Calculated properties

At the MACE-MPA-0+D3(BJ) (machine-learned potential) level, InGaSSe in P63mc (+1.5% shear strain between [1-100] and [0001]) (remark: without LO-TO splitting) shows an ω_max(Γ) of 286 cm-1.
At the DFT (r2SCAN) level, YRuCu in Imma (+1% biaxial strain in the (001) plane) (remark: without LO-TO splitting) shows an ω_max(Γ) of 248 cm-1.
According to DFT (LDA), CsKPdGe2 in P-6m2 (remark: without LO-TO splitting) has an ω_max(Γ) of 402 cm-1.
As measured, SiO2 (P42/mnm) has a highest zone-centre phonon of 966.2 cm⁻¹ (Raman). According to B1WC, SiO₂ in P6₃22, hexagonal (remark: without LO-TO splitting) has an ω_max(Γ) of 1273 cm-1.
According to HSE03, Ta₇Ir in I4/mmm, tetragonal (remark: without LO-TO splitting) has an ω_max(Γ) of 195 cm-1.
According to HISS, TaSi in Cmcm, orthorhombic (remark: without LO-TO splitting) has an ω_max(Γ) of 482 cm-1.
At the MEAM (force field) level, Pt3Al in Pm-3m (-3.6% biaxial strain in the (001) plane) (remark: without LO-TO splitting) shows an ω_max(Γ) of 400 cm-1.
According to PET-MAD-S 1.6 (machine-learned potential), Ti₃Ru in Immm, orthorhombic (remark: without LO-TO splitting) has an ω_max(Γ) of 278 cm-1.